First-principles data

BaB2SiO6 (space group R-3); r2SCAN50; calculated band gap 10.2 eV
Mg3N2 (magnesium nitride) (space group P6_3/mmc); AK13; calculated band gap 2.4 eV; vs measured: Mg3N2 (Ia-3): band gap 2.8 eV
ZnLiAu4Cd2Ba2 (space group C222); GGA-PBEsol; calculated band gap 0.0 eV
ordered Ge0.75Si0.25 (space group P3m1); r2SCAN meta-GGA; calculated band gap 0.3 eV
RhCd (space group P213), on the lattice of RhSn; HSE03; calculated band gap 0.0 eV
GaSb3As4 (space group P-3m1), on the lattice of GaAl3As4; HSE12s; calculated band gap 0.0 eV
RbAu3S2 (space group P-3m1), on the lattice of CsAu3S2; B1WC; calculated band gap 3.2 eV
KNa2RbAg2Bi2 (space group Pm); HSE06 hybrid DFT; calculated band gap 0.9 eV
Mo2SiP (space group Pmn21); HSE06 hybrid DFT; calculated band gap 0.0 eV
ordered Sc0.5In0.5N (space group R3m); GW (G0W0 from HSE06); calculated band gap 2.4 eV
AlGaScN3 (space group Imm2); B1WC; calculated band gap 2.8 eV
Lu2C3N6 (space group R32); HSE06 hybrid DFT; calculated band gap 4.9 eV